DFT results

Q: What does r²SCAN+rVV10 give for BaZnGeSe4 (space group Ama2)?
A: The E_hull is 0.0 meV atom⁻¹, the energy of cohesion is 3.80 eV per atom and the calculated density is 4.92 g/cm3.
Experimentally, it has a density of 4.897 g/cm³ (orthorhombic, from X-ray cell).

Q: What does HSE give for Y4TiO4Se4 (space group C2/m)?
A: The calculated Eg (direct) is 1.30 eV and the calculated band-gap energy (incl. SOC) is 1.18 eV.
Experimentally, it has a band gap of 0.32 eV (polycrystal, transport gap).